Computed values

With PBE+U, we obtain for KScNiF6 [Imma] an a-axis length of 7.366 Å, a b-axis length of 7.677 Å and a c-axis lattice parameter of 10.66 Å.
Calculations on AlBN2 [P3m1] ((0001)-plane biaxial strain: -1.5%) with r2SCAN yield an a-axis length of 2.799 Å, a c-axis lattice parameter of 18.75 Å, a ρ of 3.438 g/cm³, a ⟨dNN⟩ of 1.657 Å, a min. N–1NN distance of 1.518 Å and a longest N bond length in the first coordination shell of 1.886 Å.
Calculations on Pt3S2Se4 [C2/m] (C2/m ordering, 50% unlike pairs) with PBE+D3(BJ) yield an a-axis length of 11.53 Å, a b-axis length of 3.701 Å, a c-axis lattice parameter of 8.032 Å, a ρ of 9.366 g/cm³, a ⟨dNN⟩ of 2.457 Å and a conventional unit cell angle β of 93.18 °.
With PBEsol, we obtain for c-BN an a-axis length of 3.604 Å, a ρ of 3.520 g/cm³, a ⟨dNN⟩ of 1.561 Å, a min. B–1NN distance of 1.561 Å and a longest B bond length in the first coordination shell of 1.561 Å. When it is measured, a = 3.616 Å (cubic, 300 K) and the density is 3480 kg/m³ (cubic (β)).
With PBE, we obtain for KCr3O8 [C2/m] (spins ferromagnetic) an a-axis length of 8.814 Å, a b-axis length of 5.471 Å, a c-axis lattice parameter of 7.819 Å, a ρ of 2.851 g/cm³, a ⟨dNN⟩ of 1.779 Å and a conventional unit cell angle β of 93.53 °. In experiments on KCr3O8 (C2/m), a = 8.572, b = 5.463, c = 7.623 Å (X-ray powder diffraction, on the paper's own axes).
With PBEsol, we obtain for CuIn2PS2 [I-4m2] an a-axis length of 4.017 Å, a c-axis lattice parameter of 16.59 Å, a ρ of 4.819 g/cm³, a ⟨dNN⟩ of 2.408 Å, a min. In–1NN distance of 2.505 Å and a longest In bond length in the first coordination shell of 2.515 Å.
With PBE, we obtain for Ge2N2O [Cmc21] an a-axis length of 9.432 Å, a b-axis length of 5.838 Å, a c-axis lattice parameter of 5.179 Å, a ρ of 4.408 g/cm³ and a ⟨dNN⟩ of 1.805 Å. Experimentally, Ge2N2O (Cmc21) has a = 9.312, b = 5.755, c = 5.105 Å (time-of-flight neutron diffraction, on the paper's own axes).
Calculations on TaNbP2 [P-6m2] ((0001)-plane biaxial strain: +1.5%) with PBEsol yield an a-axis length of 3.338 Å, a c-axis lattice parameter of 6.569 Å, a ρ of 8.797 g/cm³, a ⟨dNN⟩ of 2.531 Å, a min. Nb–1NN distance of 2.530 Å and a longest Nb bond length in the first coordination shell of 2.530 Å.